HgZn2Te3 [Cm], neutral Te vacancy (site 4 of 6), 36-atom cell
functional: revPBE0
theoretical max. energy gap near E_F: 2.455 eV
theoretical energy gap between occupied and unoccupied states: 2.455 eV

chalcopyrite GaAgSe2, Au-on-Ga substitution, 1-in-8 replacement
functional: PBEsol+D3(BJ)
theoretical max. energy gap near E_F: 0.266 eV
theoretical energy gap between occupied and unoccupied states: 0.000 eV
observed: undoped GaAgSe2 (chalcopyrite, I-42d): band gap 1.8 eV (298 K)

RbCN5O2 [P1], P substituting for N (site 4 of 5), 1 in 20
functional: r²SCAN+rVV10
theoretical max. energy gap near E_F: 2.476 eV
theoretical energy gap between occupied and unoccupied states: 2.476 eV

Pb2BaF5I [P4/nmm], Al-on-Pb substitution (4-fold site), 1-in-8 replacement
functional: HSE06 hybrid DFT
theoretical max. energy gap near E_F: 3.380 eV
theoretical energy gap between occupied and unoccupied states: 0.000 eV

Zn18Mg3S9PTe11 [Cm]
functional: HSE06 hybrid DFT
theoretical max. energy gap near E_F: 1.913 eV
theoretical energy gap between occupied and unoccupied states: 0.000 eV

CuNaRbAs [P21/m], neutral Cu on the As site, supercell of 32 atoms
functional: N12
remark: doubtful
theoretical max. energy gap near E_F: 0.229 eV

BiRb3F6 [R3], neutral missing Rb atom (site 1 of 3), supercell of 30 atoms
functional: DD-RSH-CAM
remark: doubtful
theoretical max. energy gap near E_F: 4.727 eV

Zn4K2SrRb5Ge4 [Cm], well-separated dopants
functional: HSE06 hybrid DFT
theoretical max. energy gap near E_F: 0.425 eV
largest on-site spin moment: 0.000 Bohr magnetons

In2Te3 [I41md], Ga substituting for In, 1 in 12
functional: r2SCAN meta-GGA
theoretical max. energy gap near E_F: 1.567 eV
theoretical energy gap between occupied and unoccupied states: 1.567 eV
observed: undoped In2Te3 (α, F-43m): band gap 1.12 eV (300 K, electrical)

In3Al3PAs5 [R3], Sn substituting for Al (site 3 of 3), 1 in 6
functional: HSE06 hybrid DFT
theoretical max. energy gap near E_F: 0.821 eV
largest on-site spin moment: 0.151 Bohr magnetons

Li2CdSiS4 [I-4]
functional: SCAN
theoretical max. energy gap near E_F: 3.706 eV
theoretical energy gap between occupied and unoccupied states: 3.706 eV
observed: Li2CdSiS4 (Pmn21): band gap 3.76 eV

MgSr2S3 [P-3m1], neutral Li interstitial, supercell of 24 atoms
functional: vdW-DF2
theoretical max. energy gap near E_F: 2.698 eV
theoretical energy gap between occupied and unoccupied states: 0.000 eV

ordered Sc0.5Al0.5N [Pm]
functional: M06
theoretical max. energy gap near E_F: 5.195 eV
theoretical energy gap between occupied and unoccupied states: 5.195 eV

Ba2WO5 [Pnma], Pd substituting for W, 1 in 4
functional: MS1
theoretical max. energy gap near E_F: 1.718 eV
theoretical energy gap between occupied and unoccupied states: 0.000 eV
observed: undoped Ba2WO5 (Pnma): band gap 3.9 eV (powder, UV-vis diffuse reflectance)

TaCaNO2 [I4/mcm]
functional: r²SCAN+SOC
theoretical max. energy gap near E_F: 1.522 eV
theoretical energy gap between occupied and unoccupied states: 1.522 eV
observed: TaCaNO2 (orthorhombic perovskite, Pnma): band gap 2.4 eV (powder, diffuse reflectance)

AsS2 [P21], Zn substituting for As (site 3 of 4), 1 in 8
functional: DD-PBE0
theoretical max. energy gap near E_F: 1.252 eV
theoretical energy gap between occupied and unoccupied states: 0.690 eV
total spin magnetic moment of the cell: 1 Bohr magnetons
largest on-site spin moment: 0.254 Bohr magnetons

MgGeO3 ilmenite, S-on-O substitution, S doping level: 16.7%
functional: optB88-vdW
theoretical max. energy gap near E_F: 3.074 eV
theoretical energy gap between occupied and unoccupied states: 3.074 eV
observed: undoped MgGeO3 (Pbca): optical gap 5.68 eV (polycrystal, 295 K, diffuse reflectance)

ordered Ga0.5Al0.5N [P4/nmm]
functional: SCAN+rVV10
theoretical max. energy gap near E_F: 2.622 eV
theoretical energy gap between occupied and unoccupied states: 2.622 eV

TiCrAgS4 [P2/m], Cd-on-Cr substitution, 1-in-4 replacement
functional: r2SCAN meta-GGA
remark: doubtful: the moment doesn't fit the electron count, so bands are partly filled on this k-mesh
theoretical max. energy gap near E_F: 0.215 eV
theoretical energy gap between occupied and unoccupied states: 0.000 eV

ordered Sc0.2Al0.8N [Cm], neutral Sc on the Al site (site 3 of 4), supercell of 50 atoms
functional: revM11
theoretical max. energy gap near E_F: 9.535 eV
theoretical energy gap between occupied and unoccupied states: 9.535 eV
observed: Sc0.2Al0.8N (wurtzite, P63mc): band gap 5.4 eV (film, optical absorption)

ordered Mg0.5Cd0.5S0.75Te0.25 [P3m1], P-on-Te substitution, 1-in-4 replacement
functional: DFT (PBEsol)
remark: doubtful: the moment doesn't fit the electron count, so bands are partly filled on this k-mesh
theoretical max. energy gap near E_F: 0.280 eV
theoretical energy gap between occupied and unoccupied states: 0.000 eV

ordered In0.5Ga0.5P [R3m], neutral P on the In site (site 1 of 4), supercell of 48 atoms
functional: r2SCAN meta-GGA
theoretical max. energy gap near E_F: 0.302 eV
theoretical energy gap between occupied and unoccupied states: 0.096 eV
observed: undoped In0.5Ga0.5P (alloy, F-43m): band gap 1.9 eV (295 K)

InYBa2Se5 [P21], Te-on-Se substitution (next to 1 Y), 1-in-20 replacement
functional: r2SCAN meta-GGA
theoretical max. energy gap near E_F: 1.475 eV
theoretical energy gap between occupied and unoccupied states: 1.475 eV
observed: undoped InYBa2Se5 (Cmc21): band gap 2.31 eV (powder, diffuse reflectance)

Cd5Pb3S6Te2 [Cm], Se-on-S substitution (site 2 of 6), 1-in-12 replacement
functional: r2SCAN meta-GGA
theoretical max. energy gap near E_F: 1.272 eV
theoretical energy gap between occupied and unoccupied states: 1.272 eV